First-principles data

compound  symmetry  case  method  result  experiment
ordered Hf$_{0.25}$Zr$_{0.75}$O$_2$  Pmm2  fluorine at the oxygen position (site 6 of 6), 6.25% F doping  GGA-PBE  lattice constant a 3.600 Å; lattice constant b 7.304 Å; lattice constant c 5.224 Å; mean distance from the doped site to its 2 nearest neighbours 2.197 Å; change in volume per atom 0.278 %  -
Mo  -  -  DFT-LDA  volume 15.1 Å³ per atom  volume 15.57 Å³/atom (diffraction)